{"formula": "tetragonal La2Zn3Ga5(110) surface", "sg": "#115", "xc": "r²SCAN", "workfunction [eV]": 3.88}
{"formula": "α-BaZn2As2", "sg": "#62", "xc": "r2SCAN+rVV10", "calculated Eg^dir [eV]": 0.46}
{"formula": "trigonal BiGeTe3", "sg": "#162", "xc": "r²SCAN", "average volume per atom [A^3/atom]": 35.9}
{"formula": "CaHgPb", "sg": "P63/mmc", "lab value": "volume = 25.62 Å³/atom (diffraction)", "xc": "GGA-PBEsol", "average volume per atom [A^3/atom]": 26.8}
{"formula": "orthorhombic ordered ZnTe0.8S0.2", "sg": "#44", "case": "neutral missing S atom, S-rich", "xc": "r2SCAN+rVV10", "energy of formation [eV]": 3.69}
{"formula": "tetragonal Sr2ZnSi2O7", "sg": "#113", "xc": "r²SCAN", "electronic contribution to the dielectric constant from r2SCAN": 2.83}
{"formula": "triclinic Cu2ZnSnTe3Se", "sg": "#1", "xc": "r2SCAN+rVV10", "rigidity modulus [GPa]": 25, "elastic modulus [GPa]": 65}
{"formula": "Ca2Al2O5", "sg": "Ima2", "xc": "r2SCAN+rVV10", "total magnetic moment per atom [μ_B/atom]": 0.00}
{"formula": "orthorhombic YAl2N3", "sg": "#36", "case": "S interstitial", "xc": "r2SCAN, against HSE06's band edges", "donor ionization energy ΔED from the conduction band edge [eV]": 2.48, "energy separation between the deepest defect level and the nearest band edge [eV]": 0.90}
{"formula": "cubic SiO2", "sg": "#227", "lab value": "SiO2 (amorphous, fused silica): band gap = 8.9 eV", "xc": "HSE", "calculated band gap [eV]": 7.17}
{"formula": "hexagonal Hf36SnSi17C18", "sg": "#187", "xc": "r²SCAN", "rigidity modulus [GPa]": 114, "elastic modulus [GPa]": 280}
{"formula": "tetragonal Zr4MnCu(301) surface", "sg": "#97", "xc": "r²SCAN", "surface formation energy [J m⁻²]": 1.84}